Formula  Symmetry  Case  Theory  Remark  Result  experiment
In1 N2 Sc1  P4/mmm  -0.5% [001] uniaxial strain  GW (G₀W₀@PBE)  -  theoretical VBM–CBM gap 1.4 eV  -
H4 Mg3 O5  P-3m1  -  rev-vdW-DF2  -  arithmetic mean of the Voigt and Reuss shear moduli 40.55 GPa; E_Hill 99.13 GPa; C11 187.9 GPa; C12 56.50 GPa; C13 9.76 GPa  -
Li2 Ni1 O8 W2  P-1  +2% equibiaxial strain in (010)  mBJ  -  magnetic moment 0.2 μB per atom  -
Mo1 S1 Se1  P63mc  -0.8% [1-100] uniaxial strain  PBE+D3(BJ)  -  frequency of the lowest Γ-point optical mode (negative values denote imaginary frequencies) 33.69 1/cm  -
Nb1 O5 Ta1  Pm  -  DFT (PBE)  doubtful  reciprocal of the direction-averaged inverse hole effective mass 2.255 m_e  -
sinoite (Si2N2O)  -  -  mBJ  -  reciprocal of the direction-averaged inverse hole effective mass 2.774 m_e  -
As3 Ga3 In2 P2  Imm2  -3% [001] uniaxial strain  DFT-LDA  doubtful: the gap is so narrow that the bands may be inverted  effective mass of electrons 0.02 m_e  -
Nb1 O8 Ta1 Ti2  Pmmm  -  DFT (PBEsol)  -  magnetic moment 0.0 μB per atom  -
Ga1 Mg3 O6 Sc1  R3m  -  DFT (PBEsol)  -  average volume per atom 12 Å³ per atom  -
Ca1 F6 Mn1 Na1  C2/c  -  PBE+U  -  lattice parameter along the a axis 5.632 angstrom; b 9.413 angstrom; c-axis lattice parameter 9.654 angstrom; lattice parameter β (conventional cell) 91.60 degrees  -
Mo1 O5 V1  P4/n  +2.4% equibiaxial strain in (001)  HSE06 hybrid DFT  -  max. atomic spin moment m_s 1.006 Bohr magnetons  unstrained Mo1 O5 V1 (P4/n): ordered moment 0.41 μB (for V, 2 K, neutron powder diffraction)
Hf1 Se3 Te1 Zr1  P21/m  -  MS2  -  density of states within about 0.4 eV of the Fermi energy 0.164 states/eV per atom  -